Calculated properties

With PBEsol, we obtain for ordered Cd0.75Zn0.25S0.75Se0.25 (Ima2, orthorhombic) a volumetric mass density of 4.994 g/cm^3, a mean distance to the closest neighbouring atom of 2.424 Å, a lattice constant a of 8.144 Å, a lattice constant b of 8.178 Å and a c-axis length of 11.54 Å.
With PBEsol, we obtain for InSb5Al2N8 (I-4m2, tetragonal) a volumetric mass density of 5.968 g/cm^3, a mean distance to the closest neighbouring atom of 2.038 Å, a lattice constant a of 7.060 Å, a c-axis length of 9.933 Å and a mean bond length between the Sb site and its 4 nearest neighbours of 2.287 Å.
Calculations on ordered HgSe0.8Te0.2 (I-4m2, tetragonal) with r2SCAN yield a volumetric mass density of 7.793 g/cm^3, a mean distance to the closest neighbouring atom of 2.703 Å, a lattice constant a of 4.450 Å, a c-axis length of 31.13 Å and a mean bond length between the Hg site and its 4 nearest neighbours of 2.716 Å.
Calculations on δ′-niobium nitride with PBE yield a volumetric mass density of 8.335 g/cm^3, a lattice constant a of 2.976 Å and a mean bond length between the Nb site and its 6 nearest neighbours of 2.209 Å. When it is measured, a = 2.965, c = 5.535 Å (δ', hexagonal). When NbN (phase not stated) is measured, the density is 8.4 g/cm³ (298 K).
With PBE, we obtain for wurtzite ZnTe (P63mc) a volumetric mass density of 5.457 g/cm^3, a mean distance to the closest neighbouring atom of 2.670 Å, a lattice constant a of 4.352 Å, a c-axis length of 7.161 Å and a mean bond length between the Te site and its 4 nearest neighbours of 2.672 Å. Experimentally, it has a = 4.31, c = 7.09 Å (wurtzite, 298 K). Experimentally, ZnTe (zincblende, F-43m) has a density of 5.636 g/cm³.
With PBEsol, we obtain for CaF2 (Fm-3m) a volumetric mass density of 3.248 g/cm^3, a mean distance to the closest neighbouring atom of 2.349 Å, a lattice constant a of 5.425 Å and a mean bond length between the Ca site and its 8 nearest neighbours of 2.349 Å. Experiment gives CaF2 (Fm-3m) a density of 3.18 g/cm³ (cubic, 293 K) and a = 5.463 Å.
Calculations on ordered Si0.75Ge0.25O2 (Cm, monoclinic) with PBEsol yield a volumetric mass density of 4.327 g/cm^3, a mean distance to the closest neighbouring atom of 1.776 Å, a lattice constant a of 9.346 Å, a lattice constant b of 3.555 Å, a c-axis length of 7.109 Å and a β (conventional cell) of 112.2 degrees.
Calculations on AuBiP2O7 (C2, monoclinic) with PBEsol yield a volumetric mass density of 6.225 g/cm^3, a mean distance to the closest neighbouring atom of 1.659 Å, a lattice constant a of 6.932 Å, a lattice constant b of 8.628 Å, a c-axis length of 5.278 Å and a β (conventional cell) of 101.4 degrees.
Calculations on Lu2WTe6 (R-3, rhombohedral) (1.5 GPa) with PBE yield a volumetric mass density of 7.977 g/cm^3, a mean distance to the closest neighbouring atom of 2.804 Å and a mean bond length between the Lu site and its 10 nearest neighbours of 3.323 Å.
Calculations on ordered PbZr0.5Ti0.5O3 (Pmm2, orthorhombic) with PBEsol yield a volumetric mass density of 7.940 g/cm^3 and a mean distance to the closest neighbouring atom of 2.036 Å.
With PBEsol, we obtain for Ag2Mg2CO (R3m) a volumetric mass density of 5.449 g/cm^3, a mean distance to the closest neighbouring atom of 2.218 Å, a lattice constant a of 3.209 Å, a c-axis length of 29.96 Å and a mean distance between the Ag site and its first-shell neighbors of 2.819 Å.
Calculations on Pb3TeO6 (P2_1/m, monoclinic) with rev-vdW-DF2 yield a volumetric mass density of 7.699 g/cm^3, a mean distance to the closest neighbouring atom of 2.064 Å, a lattice constant a of 7.392 Å, a lattice constant b of 5.839 Å, a c-axis length of 8.977 Å and a β (conventional cell) of 109.8 degrees.
Calculations on w-boron arsenide with PBEsol yield a volumetric mass density of 5.229 g/cm^3, a mean distance to the closest neighbouring atom of 2.063 Å, a lattice constant a of 3.361 Å, a c-axis length of 5.565 Å and a mean bond length between the As site and its 4 nearest neighbours of 2.068 Å. Experimentally, BAs (F-43m) has a density of 5.22 g/cm³.
With LDA, we obtain for Na2Ca3Te4 (P-43m, cubic) a volumetric mass density of 3.234 g/cm^3, a mean distance to the closest neighbouring atom of 3.008 Å, a lattice constant a of 7.030 Å and a mean bond length between the Ca site and its 4 nearest neighbours of 3.023 Å.
Calculations on calcium chloride (CaCl2) (Fm-3m, cubic) with PBEsol yield a volumetric mass density of 2.536 g/cm^3, a mean distance to the closest neighbouring atom of 2.868 Å, a lattice constant a of 6.624 Å and a mean bond length between the Cl site and its 4 nearest neighbours of 2.868 Å. When CaCl2 (Pnnm) is measured, the density is 2.15 g/cm³ (given as specific gravity).
Calculations on RePdAgIn (F-43m, cubic) with PBEsol yield a volumetric mass density of 12.94 g/cm^3, a mean distance to the closest neighbouring atom of 2.780 Å, a lattice constant a of 6.420 Å and a mean bond length between the Re site and its 8 nearest neighbours of 2.780 Å.
Calculations on CuAlNCl (R3m, rhombohedral) with PBE+D3(BJ) yield a volumetric mass density of 3.719 g/cm^3, a mean distance to the closest neighbouring atom of 2.012 Å, a lattice constant a of 3.407 Å, a c-axis length of 18.65 Å and a mean bond length between the Cu site and its 3 nearest neighbours of 1.968 Å.
Calculations on Cu2TiPd (P4/mmm) with PBEsol yield a volumetric mass density of 8.678 g/cm^3, a lattice constant a of 3.737 Å, a c-axis length of 3.854 Å and a mean bond length between the Ti site and its 14 nearest neighbours of 2.823 Å.
Calculations on Mg2N2O7 (C2/m, monoclinic) with PBEsol yield a volumetric mass density of 3.094 g/cm^3, a mean distance to the closest neighbouring atom of 1.479 Å, a lattice constant a of 6.847 Å, a lattice constant b of 7.523 Å, a c-axis length of 4.031 Å and a β (conventional cell) of 102.8 degrees.
With PBE, we obtain for W2AlN3 (P3m1, trigonal) a volumetric mass density of 10.51 g/cm^3, a mean distance to the closest neighbouring atom of 1.927 Å, a lattice constant a of 2.979 Å, a c-axis length of 17.96 Å and a mean bond length between the Al site and its 4 nearest neighbours of 1.853 Å.
With LDA, we obtain for Bi2SbS3 (P-3m1, trigonal) a volumetric mass density of 7.649 g/cm^3, a mean distance to the closest neighbouring atom of 2.874 Å, a lattice constant a of 4.382 Å, a c-axis length of 8.302 Å and a mean bond length between the S site and its 6 nearest neighbours of 2.884 Å.
With PBEsol, we obtain for Al2Ti (Fm-3m, cubic) a volumetric mass density of 2.909 g/cm^3, a mean distance to the closest neighbouring atom of 2.663 Å, a lattice constant a of 6.149 Å and a mean bond length between the Ti site and its 8 nearest neighbours of 2.663 Å. Experiment gives Al2Ti (I41/amd) a density of 3.512 g/cm³ (X-ray density).
Calculations on ScLuO3 (R3c) with r2SCAN yield a volumetric mass density of 7.039 g/cm^3 and a mean distance to the closest neighbouring atom of 2.094 Å.
With PBEsol, we obtain for YPt5 (P6/mmm, hexagonal) a volumetric mass density of 16.65 g/cm^3, a mean distance to the closest neighbouring atom of 2.719 Å, a lattice constant a of 5.276 Å, a c-axis length of 4.403 Å and a mean distance between the Pt site and its first-shell neighbors of 2.664 Å.